Computed values

DFT-PBEsol gives SnGeO4 (Cmmm, #65) a volume of 11 Å³/atom.

DFT-PBE predicts that Na2ZnGeO4 (C2/m, #12) has a volume of 11 Å³/atom. In experiments on Na2ZnGeO4 (Pc), the volume is 13.26 Å³/atom (diffraction).

PET-OMat-S (machine-learned potential) predicts that Fe3Co2Ni (Cmmm) has a volume of 11 Å³/atom.

DFT-PBE gives HfNb5N6 (C2/m, #12) a volume of 11 Å³/atom.

DFT-PBEsol gives W3Mo4 (C2/m, #12) a volume of 16 Å³/atom.

DFT (r2SCAN) gives Ti2Ni2PtSi (P21/m, #11) a volume of 14 Å³/atom.

PET-OMat-S (machine-learned potential) predicts that LiIn2 (P-3m1, #164) has a volume of 23 Å³/atom.

DFT (LDA) gives lutetium sesquioxide (R-3c, #167) (remark: doubtful) a volume of 13 Å³/atom. Experiment gives Lu2O3 (I213) a volume of 13.94 Å³/atom (diffraction).

DFT (r2SCAN) gives indium monophosphide a volume of 26 Å³/atom. Experiment gives InP (F-43m) a volume of 25.03 Å³/atom (diffraction).

DFT (r2SCAN) predicts that MgZnO2 (P3m1, #156) has a volume of 12 Å³/atom.

DFT (LDA) gives HfTi2VO8 (P2, #3) a volume of 11 Å³/atom.

WC gives Na2Zn3Te4 (P-43m, #215) a volume of 30 Å³/atom.